Calculated properties

tin zirconium sulfide (SnZr₃S₈) (space group C2/m) | r2SCAN+D3(BJ) (remark: without LO-TO splitting) | highest phonon wavenumber at q = 0 (without LO–TO splitting): 356 cm^-1
Zn₇Rh intermetallic (space group Fm3̄m) | PBEsol (remark: without LO-TO splitting) | highest phonon wavenumber at q = 0 (without LO–TO splitting): 227 cm^-1
potassium sodium barium bromide (KNaBa₂Br₆) (space group R3), ε_biax = +1.5% in the (0001) plane | r2SCAN (remark: without LO-TO splitting) | highest phonon wavenumber at q = 0 (without LO–TO splitting): 130 cm^-1
ordered Ge₀.₁₂₅Si₀.₈₇₅ (space group Cm), -2.4% biaxial (001) strain at constant perpendicular cell length | PBEsol (remark: without LO-TO splitting) | highest phonon wavenumber at q = 0 (without LO–TO splitting): 529 cm^-1
MnFeNiGa intermetallic (space group F4̄3m), at 5 GPa | MACE-MPA-0 (machine-learned potential) (remark: without LO-TO splitting) | highest phonon wavenumber at q = 0 (without LO–TO splitting): 247 cm^-1
NiAs-type PdTe, ε_biax = +1% in the (0001) plane | PET-OMat-S (machine-learned potential) (remark: without LO-TO splitting) | highest phonon wavenumber at q = 0 (without LO–TO splitting): 178 cm^-1
strontium hafnium lead oxide (Sr₃Hf₂PbO₉) (space group P3̄m1), fixed Ba₃Hf₂PbO₉ cell | PBEsol (remark: without LO-TO splitting) | highest phonon wavenumber at q = 0 (without LO–TO splitting): 789 cm^-1
zinc hafnium oxide (Zn₂HfO₄) (space group Imma) | PET-MAD-S 1.6 (machine-learned potential) (remark: without LO-TO splitting) | highest phonon wavenumber at q = 0 (without LO–TO splitting): 682 cm^-1
AlInGa₂As₃Sb (space group Amm2), ε_biax = +3% in the (001) plane | PET-MAD-S 1.6 (machine-learned potential) (remark: without LO-TO splitting) | highest phonon wavenumber at q = 0 (without LO–TO splitting): 309 cm^-1
KHBr₂ (space group R3̄m), fixed KHCl₂ cell | optPBE-vdW (remark: without LO-TO splitting) | highest phonon wavenumber at q = 0 (without LO–TO splitting): 1047 cm^-1
SnSe₂O₆ (space group P2₁/c), ε_biax = -2.4% in the (100) plane | r2SCAN (remark: without LO-TO splitting) | highest phonon wavenumber at q = 0 (without LO–TO splitting): 897 cm^-1
BSi₂As (space group I4̄2d) | optB86b-vdW (remark: without LO-TO splitting) | highest phonon wavenumber at q = 0 (without LO–TO splitting): 730 cm^-1
Zr₂SSeTe₂ (space group P3m1), +1.6% [112̄0] uniaxial strain, lateral dimensions fixed | r2SCAN+D3(BJ) (remark: without LO-TO splitting) | highest phonon wavenumber at q = 0 (without LO–TO splitting): 307 cm^-1
CrNi₅ intermetallic (space group P6̄2m) | r2SCAN (remark: without LO-TO splitting) | highest phonon wavenumber at q = 0 (without LO–TO splitting): 291 cm^-1
europium silicide (EuSi₂) (space group P6/mmm) | PBEsol (remark: not the ground state; doubtful: differences from other cells or methods may come from unequal k-meshes, smearings or other settings; without LO-TO splitting) | highest phonon wavenumber at q = 0 (without LO–TO splitting): 431 cm^-1
scandium yttrium aluminum nitride (ScY₂AlN₄) (space group P2/m) | PET-OMAD-S (machine-learned potential) (remark: without LO-TO splitting) | highest phonon wavenumber at q = 0 (without LO–TO splitting): 646 cm^-1
sodium rhodium selenide (NaRhSe₂) (space group R3m) | PBEsol (remark: without LO-TO splitting) | highest phonon wavenumber at q = 0 (without LO–TO splitting): 249 cm^-1
KAg₂SbSe₃S (space group Cm) | PET-MAD-S 1.6 (machine-learned potential) (remark: doubtful: it relaxed to a cell whose proportions differ from the given one's by over 8%; without LO-TO splitting) | highest phonon wavenumber at q = 0 (without LO–TO splitting): 347 cm^-1
YZn₃Ru₂ intermetallic (space group Cmmm) | HSE06 (remark: without LO-TO splitting) | highest phonon wavenumber at q = 0 (without LO–TO splitting): 271 cm^-1
Zr₃Ir₂AgAl₃ intermetallic (space group P6̄2m) | PBEsol (remark: without LO-TO splitting) | highest phonon wavenumber at q = 0 (without LO–TO splitting): 322 cm^-1
CdHg₅S₄Te₂ (space group P3m1), +3% [112̄0] uniaxial strain, lateral dimensions fixed | r2SCAN (remark: without LO-TO splitting) | highest phonon wavenumber at q = 0 (without LO–TO splitting): 265 cm^-1
Pd₄Ni intermetallic (space group I4/mmm) | r2SCAN (remark: without LO-TO splitting) | highest phonon wavenumber at q = 0 (without LO–TO splitting): 239 cm^-1
MgTiIrGa (space group F-43m) | MACE-MPA-0 (machine-learned potential) (remark: without LO-TO splitting) | highest phonon wavenumber at q = 0 (without LO–TO splitting): 348 cm^-1
HfZrTi₂Ni₄Ge₄ (space group Pm) | PET-MAD-S 1.6 (machine-learned potential) (remark: without LO-TO splitting) | highest phonon wavenumber at q = 0 (without LO–TO splitting): 293 cm^-1
chromium silver sulfide (CrAg₃S₄) (space group P4̄3m) | PBEsol (remark: without LO-TO splitting) | highest phonon wavenumber at q = 0 (without LO–TO splitting): 377 cm^-1
Sr₄Au₄As₃P (space group Imm2), ε_biax = -1.5% in the (001) plane | MACE-MPA-0 (machine-learned potential) (remark: without LO-TO splitting) | highest phonon wavenumber at q = 0 (without LO–TO splitting): 268 cm^-1
Y₂ZnPd₃ intermetallic (space group R3̄m) | HISS (remark: without LO-TO splitting) | highest phonon wavenumber at q = 0 (without LO–TO splitting): 250 cm^-1
COS (space group R3m) | optPBE-vdW (remark: without LO-TO splitting) | highest phonon wavenumber at q = 0 (without LO–TO splitting): 1986 cm^-1; vs measured: COS (R3m): highest zone-centre phonon 2004 cm⁻¹ (film, 65 K, infrared transmission at normal incidence)
CaAgO2 (space group P4/mmm), on the lattice of SrAgO2 | r2SCAN (remark: without LO-TO splitting) | highest phonon wavenumber at q = 0 (without LO–TO splitting): 569 cm^-1
Mo₃S₄Se₂ (space group P3m1), fixed Zr₃S₄Se₂ cell | rVV10 (remark: without LO-TO splitting) | highest phonon wavenumber at q = 0 (without LO–TO splitting): 276 cm^-1
AuCu (space group R-3m) | r2SCAN (remark: without LO-TO splitting) | highest phonon wavenumber at q = 0 (without LO–TO splitting): 212 cm^-1
Mg₅InAl intermetallic (space group P4/mmm) | PBEsol (remark: without LO-TO splitting) | highest phonon wavenumber at q = 0 (without LO–TO splitting): 300 cm^-1